Q: What does HISS give for a nanosheet of GaSF (Pnnm, orthorhombic) (3-layer)?
A: The electron affinity is 4.47 eV.

Task: estimate the PBEsol result for HfZrIrW3 (R3m, rhombohedral) (remark: doubtful: the cell and its end members may not have kept one structure).
Answer: ΔH_mix relative to HfZrW4 (F-43m) and HfZrIr4 (F-43m) -15.31 meV per atom

Task: estimate the HSE06 result for a neutral V_Sn center in Cs2SnBr4I2 (I4/mmm, tetragonal) (supercell of 36 atoms).
Answer: calculated maximum gap around the Fermi energy 1.450 eV and calculated energy separation between the highest filled and lowest empty states 1.450 eV
In the lab, Cs2SnBr4I2 (alloy, Fm-3m) shows a band gap of 1.63 eV (film, from diffuse reflectance spectra).

Q: What does PBEsol+DMFT give for an Ag_Ni center (site 2 of 2) in Co3Ni4 (I4/mmm, tetragonal) (Ag doping level: 25%)?
A: The largest screened d-shell local moment in the paramagnetic phase is 1.421 μB and the instantaneous d-shell moment (maximum over sites) is 1.788 μB.

Task: estimate the r2SCAN result for a Sn_Si center (site 3 of 3) in Y2Ir3GaSi4 (C222, orthorhombic) (substituted fraction x = 1/12).
Answer: N(E) within ~0.4 eV of EF 0.425 states/eV per atom

Q: What does GAM give for a Te_P center in ordered In0.25Ga0.75P0.25As0.75 (P3m1, trigonal) (substituted fraction x = 1/4)?
A: The calculated energy separation between the highest filled and lowest empty states is 0.000 eV.

Task: estimate the r²SCAN+D4 result for a neutral Cu_i center in BaSe2O5 (C2/c, monoclinic) (supercell of 32 atoms).
Answer: net spin magnetic moment per cell 1 μB and maximum site-projected spin moment 0.176 μB

Q: What does r2SCAN give for Cr2C (I4/mcm, tetragonal)?
A: The enthalpy of formation is 0.22 eV per atom.